First-principles data

Si2GeO6 (C222, no. 21) | PBEsol | lattice constant a: 5.172 Å | lattice constant b: 9.083 Å | lattice constant c: 5.695 Å | density: 2.790 g/cm³ | mean distance to the nearest neighbour: 1.640 Å
W6ZnSiSe6 (P-6, no. 174) | GFN1-xTB (tight binding) (remark: without LO-TO splitting) | highest zone-center phonon frequency: 256 cm⁻¹
CrBr2 (P-1, no. 2) | rev-vdW-DF2 | volume: 26 Å³ per atom
InGaO3 (R-3, no. 148) | GW (G0W0@PBE) | calculated band gap: 3.2 eV [measured: InGaO3 (β-Ga2O3 type, C2/m): band gap 3.3 eV (approximate)]
IrPtSi2 (Pmn2_1, no. 31), -2.25% strain along the [010] axis, no transverse cell relaxation | PBEsol | density of states within about 0.2 eV of the Fermi level: 0.126 states/eV per atom | energy relative to the unstrained cell: 11.08 meV/atom | uniaxial stress, positive in tension: -11.21 GPa
CoB2GeO6 (R-3, no. 148) | r2SCAN | net magnetic moment: 0.3 μB per atom
Sr2CrOF6 (Cc, no. 9) | PBE+U | volume: 14 Å³ per atom
CuAu-ordered Ga2PAs (P-4m2), +0.5% biaxial strain in the (001) plane | PBEsol | calculated band gap: 0.6 eV [measured: unstrained Ga2PAs (alloy, F-43m): band gap 2.0 eV (300 K)]
body-centered cubic Nb | PBE | volume: 18 Å³ per atom [measured: volume 17.98 Å³/atom (diffraction)]
In3N2As (Imm2) | PBEsol | longest distance from As to its first shell of neighbours: 2.615 Å
BiVSe4 (P21/m), started as P21/m | PBE+D3(BJ) | energy relative to the Cmcm structure: -10.06 meV/atom
CoNiAl2 (Fm-3m, no. 225) | optB88-vdW | formation energy: -0.6 eV per atom
BaO (P4/nmm, no. 129) | GW (G0W0@PBE) | calculated band gap: 4.6 eV [measured: BaO (rocksalt, Fm-3m): band gap 4.0 eV]
hexagonal GeSb2Te4 | PBE (remark: doubtful) | density of states within about 0.2 eV of the Fermi level: 0.313 states/eV per atom
WTa3Si2Ge2 (Pm, no. 6) | vdW-DF-cx | density of states within about 0.2 eV of the Fermi level: 0.446 states/eV per atom
SnCdZn2O4 (Pm, no. 6) | PBEsol | mean distance from the Sn site to its 4 nearest neighbours: 2.360 Å
ReMoS4 (R3m, no. 160) | PBE+D3(BJ) | density of states within about 0.2 eV of the Fermi level: 0.644 states/eV per atom
Ta2CN (P4/nmm, no. 129), (100)-plane biaxial strain: +2% | WC | volume: 11 Å³ per atom
TiVGeSi3 (C2, no. 5), -2.4% axial strain in the [100] direction | PBE | lattice constant a: 4.644 Å | lattice constant b: 8.263 Å | lattice constant c: 4.874 Å | density: 5.158 g/cm³ | mean distance to the nearest neighbour: 2.523 Å | shortest distance from Ti to its first shell of neighbours: 2.540 Å
Al4MgZnO8 (F-43m), +2% biaxial strain in the (111) plane | HSE06@PBE | calculated smallest direct gap: 5.700 eV
PdCo3Ge4 (Pm) | PET-OMat-S (machine-learned potential) | lowest optical phonon at the zone centre (negative if imaginary): 97.13 cm⁻¹
Au2CuSn3 (Cm, no. 8) | r2SCAN | calculated band gap: 0.0 eV
TaSbSe5 (Pm), at 12 GPa | LDA | volume: 21 Å³ per atom
ZrSi3O8 (P2/m, no. 10) | HSE03 | calculated smallest direct gap: 2.641 eV